Task: estimate the PET-OMat-S (machine-learned potential) result for CaAu₂Sn₂ intermetallic (space group P2₁/m) (at the lattice parameters of BaAu₂Sn₂) (remark: without LO-TO splitting).
Answer: top zone-centre optical mode 141 cm⁻¹

Task: estimate the r²SCAN result for MgCd₂Se₃ (magnesium cadmium selenide) (space group Cmc2₁) (+2% biaxial strain in (001), no Poisson relaxation) (remark: without LO-TO splitting).
Answer: top zone-centre optical mode 262 cm⁻¹

Task: estimate the r²SCAN result for ordered Cd₀.₂₅Hg₀.₇₅Te (space group Amm2) (+1.8% shear, axes [001] and [100]) (remark: without LO-TO splitting).
Answer: top zone-centre optical mode 141 cm⁻¹

Q: What does PET-OMAD-S (machine-learned potential) give for stannite-type Cu₂ZnSnSe₄ (-0.8% uniaxial deformation along [110]) (remark: without LO-TO splitting)?
A: The top zone-centre optical mode is 223 cm⁻¹.
In experiments on unstrained Cu2ZnSnSe4 (I-4), the highest zone-centre phonon is 236 cm⁻¹ (powder, Raman).